Formula & Symmetry & Case & measured & Theory & Mean atomic volume [A^3/atom] \\
\hline
Nb$_{2}$C & No. 164 & at 6 gigapascals & - & r2SCAN & 13.8 \\
brucite MgH$_{2}$O$_{2}$ & No. 164 & (0001)-plane biaxial strain: +1% & unstrained MgH2O2 (P-3m1): volume = 8.15 Å³/atom (diffraction) & r2SCAN+rVV10 & 7.9 \\